First-principles data

According to rMS-RPBEl, CaPdRuSiGe [C2221] has a volume of 17.6 Å³/atom.
According to Stillinger-Weber (force field), HgCd$_{2}$SSe$_{2}$ [Cm] has a volume of 26.9 Å³/atom.
At the rVV10 level, PbO [Pnma] (at 2 gigapascals) shows a volume of 18.5 Å³/atom. As measured, PbO (P4/nmm) at ambient pressure has a volume of 19.67 Å³/atom (182 K, diffraction).
At the PET-OMAD-S (machine-learned potential) level, Ba2Ca2P2O [I4/mmm] shows a volume of 24.9 Å³/atom.
According to SevenNet-0 (machine-learned potential), Cs$_{2}$NaNbSe$_{4}$ [I$\bar{4}$2m] has a volume of 36.4 Å³/atom.
According to MACE-MPA-0+D3(BJ) (machine-learned potential), Na$_{7}$TaO$_{6}$ [R3] has a volume of 13.0 Å³/atom.
At the rMS-RPBEl level, Ga$_{5}$Sb$_{3}$Te$_{3}$ [Pmm2] shows a volume of 31.6 Å³/atom.
At the PET-OMat-S+D3(BJ) (machine-learned potential) level, YScN2 [Pmmn] (+0.75% biaxial strain in the (001) plane) shows a volume of 13.0 Å³/atom.
According to DFT-HSE06, PtAg$_{5}$ [Cmmm] has a volume of 17.1 Å³/atom.
At the DFT-r2SCAN level, Y$_{5}$InN$_{6}$ [P2/m] shows a volume of 14.3 Å³/atom.
At the DFT-HSE06 level, ordered Cd$_{0.5}$Zn$_{1.5}$AuAg$_{3}$ [C2/m] shows a volume of 17.1 Å³/atom.
At the MACE-MPA-0 (machine-learned potential) level, Na3In2GaO6 [P-31m] shows a volume of 12.5 Å³/atom.